DFT results

| Compound | Symmetry | Case | Method | Remark | Result | measured |
|---|---|---|---|---|---|---|
| MnGeCl4 | C2/m | 2D slab, layer number N = 1 | PET-OMat-S (machine-learned potential) | doubtful: it includes the strain energy of another functional's geometry | formation enthalpy -1.12 eV per atom | - |
| Hf5AlPb2 | I4/mcm | (101) surface, 12.3 Å film | PBEsol | - | work function Φ 3.82 eV | - |
| Ga3As2Sb (10-10) | P31m | 18.5-Å-thick slab | r2SCAN | - | calculated E_gap 0.78 eV | - |
| Ti-Cr-Ir compound Ti6CrIr5 | Cmmm | - | PET-OMat-S (machine-learned potential) | - | formation enthalpy -0.78 eV per atom | - |
| strontium copper iron arsenide Sr3Cu2Fe2As4 | P-3m1 | substitutional europium impurity at the strontium site (EuSr) (next to 6 As and 6 Cu), substituted fraction x = 1/9 | PBEsol | - | density of states within about 0.4 eV of the Fermi energy 0.759 states/eV per atom; near-EF spin polarization 3.47 %; net spin magnetization integrated over the cell 20.24 Bohr magnetons; maximum site-projected spin moment 6.758 Bohr magnetons | - |
| magnesium cadmium zinc oxide MgCdZn2O4 | I-4m2 | (100) slab, 4.4-Å-thick slab | r2SCAN+D3(BJ) | - | calculated E_gap 1.17 eV | - |
| ordered PbS0.9Se0.1 | C2/m | - | B3PW91 | - | calculated largest energy gap near the Fermi level 1.298 eV; calculated energy separation between the highest filled and lowest empty states 1.298 eV | - |
| Ti-Ta-Zn compound Ti2Ta2Zn | Fmmm | - | r2SCAN | - | unit-cell parameter a 3.572 Å; b lattice parameter 4.310 Å; lattice parameter c 21.96 Å; mass density 10.27 g/cm3; average distance from each atom to its closest neighbor 2.776 Å; smallest interatomic separation 2.760 Å | - |
| Ca-Ru-Ga compound CaRuGa2 | R-3m | (11-20) slab, 8.4-Å-thick slab | PET-MAD-S 1.6 (machine-learned potential) | - | surface energy 1.32 J/m^2 | - |
| platinum nickel silicide Pt2NiSi4 | R-3m | (11-20) slab, 9.4-Å-thick slab | HSE06 | - | density of states within about 0.2 eV of the Fermi energy 0.305 states/eV per atom | - |
| Co-Cu-Al compound CoCuAl2 | Fm-3m | substitutional lithium impurity at the copper site (LiCu), substituted fraction x = 1/8 | HSE06 | - | density of states within about 0.4 eV of the Fermi energy 0.387 states/eV per atom | - |
| lithium thallium zinc selenide LiTlZnSe2 | C2/m | (010) slab, 4.1-Å-thick slab | HSE06 | - | conduction band minimum below the vacuum level 2.30 eV | - |
| Sn3SSe5 | P31m | - | rev-vdW-DF2 | - | calculated E_gap 0.44 eV | Sn3SSe5 (alloy, P-3m1): optical gap 1.41 eV (300 K, piezoreflectance) |
| Fe5Si3 | Im-3m | - | mBEEF | doubtful: it includes the strain energy of another functional's geometry | formation enthalpy -0.35 eV per atom | Fe5Si3 (P63/mcm): formation enthalpy -245 kJ/mol (298 K) |
| Sc2SiS (11-20) | R-3m | 7.4-Å-thick slab | PET-OMat-S (machine-learned potential) | - | surface energy 1.20 J/m^2 | - |
| magnesium yttrium germanide Mg2YGe2 | I4/mmm | substitutional lanthanum impurity at the yttrium site (LaY), substituted fraction x = 1/5 | PBEsol | - | density of states within about 0.4 eV of the Fermi energy 0.405 states/eV per atom | - |
| strontium nickel phosphide SrNi4P2 | Cmmm | - | WC | - | density of states within about 0.2 eV of the Fermi energy 0.862 states/eV per atom | - |
| Si3CGe2 | C2221 | substitutional tin impurity at the carbon site (SnC), substituted fraction x = 1/4 | vdW-DF3-opt1 | doubtful: it includes the strain energy of another functional's geometry | substitution energy 1.37 eV | - |
| Ti3TaGa2C2 | P3m1 | - | PET-OMat-S (machine-learned potential) | - | bulk elastic modulus 143 GPa | - |
| Sc-Rh-Cu-Ga compound Sc4RhCu2Ga | R-3m | - | PBEsol | - | density of states within about 0.2 eV of the Fermi energy 0.642 states/eV per atom; GH 46.98 GPa; modulus of elasticity (Hill average) 122.9 GPa; elastic constant C11 174.1 GPa; elastic constant C12 81.71 GPa; elastic constant C13 62.66 GPa | - |
| ZrMo2O8 | P-3m1 | Cu substituting for Mo, 25% Cu | MVS | - | net spin magnetization integrated over the cell 5.005 Bohr magnetons; maximum site-projected spin moment 1.190 Bohr magnetons | - |
| Ti-W compound Ti2W3 | - | (0001) thin film, ~9 Å thick ({111} of the parent cubic lattice), outermost Ti replaced by Al | PBEsol | - | average distance from each atom to its closest neighbor 2.599 Å; separation of the outermost nuclei along the surface normal 7.830 Å; distance from a substituted site to the nearest host atom in the film 2.645 Å | - |
| Ti4Nb3C3N4 | I4mm | - | LAK | - | density of states within about 0.4 eV of the Fermi energy 0.385 states/eV per atom | - |
| Zn2SiO4 | P-3m1 | substitutional nitrogen impurity at the oxygen site (NO) (4-fold site), x_N = 6.25% | optPBE-vdW | - | net spin magnetization integrated over the cell 0.999 Bohr magnetons; maximum site-projected spin moment 0.374 Bohr magnetons | - |
| TiMoS2Se2 | Pm | substitutional iodine impurity at the sulfur site (IS) (site 3 of 4), x_I = 12.5% | r2SCAN+rVV10 | - | unit-cell parameter a 5.794 Å; b lattice parameter 3.344 Å; lattice parameter c 12.70 Å; average distance from the dopant site to its 3 nearest neighbors 2.762 Å; lattice volume change on a per-atom basis 2.291 % | - |
| FeBiSbF8 | Cm | - | r2SCAN | - | calculated E_gap 1.10 eV | - |
| Ta12VMo11C4N12 | I4mm | - | r2SCAN+D3(BJ)-ATM | - | density of states within about 0.4 eV of the Fermi energy 0.413 states/eV per atom | - |
| Au-Ag-Zn compound Au5Ag4Zn4 | I4/m | (110) slab, 14.2-Å-thick slab | PET-OMat-S (machine-learned potential) | - | surface energy 0.86 J/m^2 | - |
| Ba5Bi2OSe | P4/mmm | substitutional bromine impurity at the selenium site (BrSe), substituted fraction x = 1/4 | WC | doubtful | substitution energy 0.23 eV | - |
| Ti-Ru-Cu compound Ti5Ru4Cu | P4/m | - | PBEsol | - | density of states within about 0.2 eV of the Fermi energy 0.701 states/eV per atom; GH 85.88 GPa; modulus of elasticity (Hill average) 227.0 GPa; elastic constant C11 320.2 GPa; elastic constant C12 165.5 GPa; elastic constant C13 139.7 GPa | - |
| VOBr2 | Immm | 2D slab, 3L | HISS | doubtful: this k-mesh is coarse for a metal | valence band maximum below the vacuum level 7.70 eV | - |
| Cd2HgSSe2 (100) | Cmc21 | 12.8-Å-thick slab | HSE06 | - | calculated E_gap 1.84 eV | - |